{"formula": "NiGe2", "sg": "Fm-3m", "xc": "r²SCAN", "unscreened intraband plasma energy [eV]": 6.53, "position of the lowest plasmon resonance [eV]": 18.34, "solar energy absorption of an opaque layer [%]": 38, "T_vis of a 10 nm film [%]": 12, "mean imaginary dielectric constant ε₂ due to interband transitions at wavelengths of 800 to 2500 nm": 20}
{"formula": "RhPt2Zn", "sg": "P4/mmm", "xc": "r²SCAN", "unscreened intraband plasma energy [eV]": 5.66, "minimum unscreened plasma energy over polarizations [eV]": 3.64, "localised surface plasmon Q factor (−ε1/ε2) for 633 nm light": 0.35, "solar energy absorption of an opaque layer [%]": 30, "T_vis of a 10 nm film [%]": 17, "hyperbolic bandwidth [eV]": 0.00}
{"formula": "Ba2Pt6BP", "sg": "R-3m", "xc": "r²SCAN", "unscreened intraband plasma energy [eV]": 2.25, "minimum unscreened plasma energy over polarizations [eV]": 1.53, "position of the lowest plasmon resonance [eV]": 11.98, "solar energy absorption of an opaque layer [%]": 46, "T_vis of a 10 nm film [%]": 25, "hyperbolic bandwidth [eV]": 0.00}
{"formula": "ScRh2Sb2", "sg": "Pmmn", "xc": "r²SCAN", "unscreened intraband plasma energy [eV]": 3.33, "minimum unscreened plasma energy over polarizations [eV]": 2.15, "position of the lowest plasmon resonance [eV]": 17.32, "solar energy absorption of an opaque layer [%]": 48, "T_vis of a 10 nm film [%]": 29, "hyperbolic bandwidth [eV]": 0.00}
{"formula": "Ca3PdIn3Si2", "sg": "P-62m", "xc": "r²SCAN", "unscreened intraband plasma energy [eV]": 3.25, "minimum unscreened plasma energy over polarizations [eV]": 3.18, "position of the lowest plasmon resonance [eV]": 12.83, "solar energy absorption of an opaque layer [%]": 45, "T_vis of a 10 nm film [%]": 19, "hyperbolic bandwidth [eV]": 0.00}
{"formula": "PdTe2", "sg": "Cmce", "xc": "r2SCAN+rVV10", "unscreened intraband plasma energy [eV]": 4.26, "minimum unscreened plasma energy over polarizations [eV]": 3.28, "position of the lowest plasmon resonance [eV]": 17.40, "localised surface plasmon Q factor (−ε1/ε2) for 633 nm light": 0.42, "solar energy absorption of an opaque layer [%]": 34, "T_vis of a 10 nm film [%]": 22, "experiment": "PdTe2 (P-3m1): plasma energy 4.5 eV (in the basal plane, 10 K, infrared reflectivity)"}
{"formula": "Sr3Cu2Al9", "sg": "Immm", "xc": "r²SCAN", "unscreened intraband plasma energy [eV]": 4.04, "minimum unscreened plasma energy over polarizations [eV]": 3.52, "position of the lowest plasmon resonance [eV]": 13.09, "localised surface plasmon Q factor (−ε1/ε2) for 633 nm light": 0.18, "solar energy absorption of an opaque layer [%]": 38, "T_vis of a 10 nm film [%]": 20}
{"formula": "NbW2Mo", "sg": "F-43m", "xc": "r²SCAN", "unscreened intraband plasma energy [eV]": 7.25, "position of the lowest plasmon resonance [eV]": 10.78, "localised surface plasmon Q factor (−ε1/ε2) for 633 nm light": 0.18, "solar energy absorption of an opaque layer [%]": 35, "T_vis of a 10 nm film [%]": 20, "mean imaginary dielectric constant ε₂ due to interband transitions at wavelengths of 800 to 2500 nm": 35}
{"formula": "Mn2Co2NiIrAl2", "sg": "P-4m2", "xc": "r²SCAN", "unscreened intraband plasma energy [eV]": 3.45, "minimum unscreened plasma energy over polarizations [eV]": 3.18, "position of the lowest plasmon resonance [eV]": 18.20, "solar energy absorption of an opaque layer [%]": 50, "T_vis of a 10 nm film [%]": 22, "hyperbolic bandwidth [eV]": 0.00}
{"formula": "In5Te6", "sg": "C2/m", "xc": "r2SCAN+rVV10", "unscreened intraband plasma energy [eV]": 4.07, "minimum unscreened plasma energy over polarizations [eV]": 3.89, "position of the lowest plasmon resonance [eV]": 14.45, "solar energy absorption of an opaque layer [%]": 52, "T_vis of a 10 nm film [%]": 29, "hyperbolic bandwidth [eV]": 0.00}
{"formula": "HfCo2RuB", "sg": "P4/mmm", "xc": "r²SCAN", "unscreened intraband plasma energy [eV]": 2.66, "minimum unscreened plasma energy over polarizations [eV]": 2.07, "position of the lowest plasmon resonance [eV]": 14.79, "solar energy absorption of an opaque layer [%]": 50, "T_vis of a 10 nm film [%]": 18, "hyperbolic bandwidth [eV]": 0.00}
{"formula": "CaYPd5Si2", "sg": "P4/mmm", "xc": "r²SCAN", "unscreened intraband plasma energy [eV]": 4.21, "minimum unscreened plasma energy over polarizations [eV]": 4.14, "position of the lowest plasmon resonance [eV]": 11.68, "localised surface plasmon Q factor (−ε1/ε2) for 633 nm light": 0.60, "solar energy absorption of an opaque layer [%]": 38, "T_vis of a 10 nm film [%]": 32}